DFT results

Q: What does PBEsol+D3 give for alpha-Mg3Sb2 (+0.5% uniaxial strain along [0001])?
A: The cell volume per atom is 25 Å3/atom.
Experiment gives unstrained Mg3Sb2 (P-3m1) a volume of 26.18 Å³/atom (diffraction).

Q: What does DFT-r2SCAN give for tetragonal Sr3Sc2O5S (P4/mmm, tetragonal) (+2.25% biaxial strain in the (001) plane)?
A: The cell volume per atom is 17 Å3/atom.

Q: What does rMS-RPBEl give for monoclinic MgAgSe2O6 (C2/m, monoclinic)?
A: The cell volume per atom is 16 Å3/atom.

Task: estimate the DFT-HSE06 result for cubic Cs2ScO6Cl (Fm-3m, cubic).
Answer: cell volume per atom 13 Å3/atom

Q: What does DFT-HSE06 give for monoclinic Na2AuCoO4 (Cm, monoclinic)?
A: The cell volume per atom is 14 Å3/atom.

Task: estimate the r²SCAN+rVV10 result for rhombohedral ZnB2GeO6 (R-3, rhombohedral).
Answer: cell volume per atom 9 Å3/atom

Task: estimate the DFT-PBEsol result for B2 RuAl.
Answer: cell volume per atom 13 Å3/atom
As measured, it has a volume of 13.39 Å³/atom (diffraction).

Task: estimate the DFT-PBEsol result for RhPdO2 (R-3m).
Answer: cell volume per atom 12 Å3/atom

Task: estimate the r²SCAN+rVV10+SOC result for hexagonal SrHgSn (P63mc, hexagonal).
Answer: cell volume per atom 28 Å3/atom

Task: estimate the DFT-PBEsol result for Ba2CuO2F (R-3m).
Answer: cell volume per atom 21 Å3/atom

Q: What does r²SCAN+D3(BJ) give for monoclinic InSbS4 (P2/m, monoclinic)?
A: The cell volume per atom is 23 Å3/atom.

Task: estimate the LAK result for trigonal ordered Sn0.25Ge0.125Si0.625 (P3m1, trigonal).
Answer: cell volume per atom 25 Å3/atom

Q: What does PET-MAD-S 1.6+D3(BJ) (machine-learned potential) give for rhombohedral Na2PtBr6 (R-3, rhombohedral)?
A: The cell volume per atom is 27 Å3/atom.

Q: What does MS-PBEl give for tetragonal Ca2CdZn2Te5 (I-4m2, tetragonal)?
A: The cell volume per atom is 36 Å3/atom.

Task: estimate the DFT-r2SCAN result for rhombohedral Ag4CdN2 (R-3m, rhombohedral).
Answer: cell volume per atom 17 Å3/atom

Q: What does DFT-PBEsol give for rhombohedral Li2AgBiF6 (R3, rhombohedral)?
A: The cell volume per atom is 12 Å3/atom.